DFT results

BaS (P63/mmc) by WC -> calculated band gap 2.26 eV [observed: BaS (Fm-3m): band gap 3.81 eV (an indirect gap, at an unstated temperature)]